GaBAsSb (11-20) surface [R3m], 3.8 Å thick film by PBEsol → surface energy 0.67 J/m²
beta-indium monoselenide, 2D slab, layer count 1 by r²SCAN → electron affinity 4.20 eV [experiment: InSe (layered, R3m): electron affinity = 4.45 eV (few layers)]